DFT results

Within PET-OMAD-S (machine-learned potential), In3AsSb2 (Imm2, No. 44) (+0.75% equibiaxial strain in (001)) (remark: without LO-TO splitting) is found to have a highest-frequency Γ mode without LO–TO splitting of 206 cm⁻¹.

YInAlN3 (I4mm) (on the lattice of YInGaN3) was studied in DFT (PBE), where its electron effective mass m* equals 0.11 m_e.

Bi2YO4Cl (P4/mmm, No. 123) (+0.75% equibiaxial strain in (110)) was studied in PET-OMat-S+D3(BJ) (machine-learned potential), where its cell volume per atom equals 16.8 A^3/atom. Experiment gives unstrained Bi2YO4Cl (P4/mmm) a volume of 16.46 Å³/atom (diffraction).

Within r2SCAN meta-GGA, TiHfSr3O7 (I4mm, No. 107) is found to have an electron effective mass m* of 0.72 m_e.

CuNi2Co (C2/m, No. 12) (+2% (001) biaxial strain, out-of-plane dimension fixed) was studied in DFT (PBEsol), where its net spin moment equals 0.69 μB/atom.

Within DFT (PBEsol), HfNF (F-43m, No. 216) (remark: without LO-TO splitting) is found to have a highest-frequency Γ mode without LO–TO splitting of 549 cm⁻¹.

Within PBE+D3, GaIn3Sb4 (Cm, No. 8) (-1.5% equibiaxial strain in (001)) is found to have a calculated bandgap energy of 0.00 eV.

Within MACE-MPA-0 (machine-learned potential), SiAs2O7 (P6_3/m, No. 176) is found to have a lowest optical phonon frequency at Γ (imaginary shown as negative) of -29.82 cm⁻¹.

Within PBE+U, Mn2BaAs2O10 (Fddd, No. 70) is found to have a largest local spin magnetic moment μ_spin of 3.690 Bohr magnetons.

Within r2SCANh, TiHf3O8 (P2/m, No. 10) is found to have a calculated lowest direct band-gap energy E_dir of 3.632 eV.

Within DFT (PBE), RhAg2Cu2Al5 (Cm) (+3% shear strain between [001] and [010]) is found to have an average nearest-neighbor distance of 2.532 angstrom, a shortest Ag nearest-neighbour distance of 2.611 angstrom and a distance from Ag to its farthest first-shell neighbor of 2.930 angstrom.

MgLi4GeO4 (C2/m, No. 12) was studied in DFT (PBEsol), where its formation energy from the elements equals -1.72 eV/atom.

Within revTPSS, Ca3PCl3 (Pm-3m, No. 221) ([110]–[001] shear strain: +2.4%) is found to have a strain energy of 1.005 meV per atom and a τ_shear of 0.510 GPa.

MgCd2ZnSe4 (Amm2) (-3.6% uniaxial strain along [100], other dimensions held) was studied in DFT (PBEsol), where its calculated lowest direct band-gap energy E_dir equals 0.935 eV.

Within MACE-MPA-0 (machine-learned potential), Nb2C (P-3m1, No. 164) (-1% equibiaxial strain in (0001)) is found to have a lowest optical phonon frequency at Γ (imaginary shown as negative) of 156.4 cm⁻¹.

Within r2SCAN+rVV10, alpha-PbO (P4/nmm) (+2.25% biaxial strain in the (001) plane) is found to have a cell volume per atom of 20.0 A^3/atom. In experiments on unstrained PbO (P4/nmm), the volume is 19.84 Å³/atom (diffraction).